[evGW0@PBEsol] orthorhombic PbTi2O5 in Pmmn, at 1.5 gigapascals: calculated band gap = 4.77 eV
[HISS] monoclinic PbCdSn2Se4 in P2/m: calculated band gap = 0.00 eV
[M08-SO] trigonal InAlP2 in P3m1, -2.25% strain applied along the [0001] axis: calculated band gap = 4.05 eV; vs measured: Al0.5In0.5P (alloy, F-43m): smallest direct gap = 2.69 eV (film, 5 K)
[DFT (PBEsol)] MgPtSn in F-43m: calculated band gap = 0.00 eV
[r2SCAN+D3(BJ)] monoclinic Mg8SeSTe6 in Pm: calculated band gap = 3.05 eV
[MS2] rhombohedral BeZnS2 in R3m, biaxially strained by +1.6% in the (0001) plane: calculated band gap = 3.35 eV
[r2SCAN meta-GGA] rhombohedral Mg2Sc2Ag3 in R-3m, same cell size and shape as Mg2Sc2Pt3: calculated band gap = 0.00 eV
[evGW0@PBEsol] Sr2H4SeS3 in Cm, -1% uniaxial strain along [001]: calculated band gap = 5.47 eV
[DFT (PBEsol)] VMoN in P4/nmm, on the lattice of TaMoN: calculated band gap = 0.00 eV
[HSE06 hybrid DFT] cubic MgTiRhIn in F-43m: calculated band gap = 0.82 eV
[HISS+SOC] tetragonal AgIn3Sb2Te2 in P-4m2: calculated band gap = 0.54 eV
[rSCAN] 1T-HfTe2 in P-3m1, at 1 gigapascals: calculated band gap = 0.00 eV
[r2SCAN meta-GGA] monoclinic Y4Te3S4 in C2/m: calculated band gap = 1.72 eV
[HISS] tetragonal Pb4S2SeTe in I-4m2, at 1 gigapascals: calculated band gap = 0.52 eV
[HSE06 hybrid DFT] D019 WCo3 in P63/mmc, -2% uniaxial strain along [0001]: calculated band gap = 0.00 eV
[PBEsol+DMFT] tetragonal Sr2MnSnO6 in I4/m, biaxially strained by -2.4% in the (001) plane: calculated band gap = 2.01 eV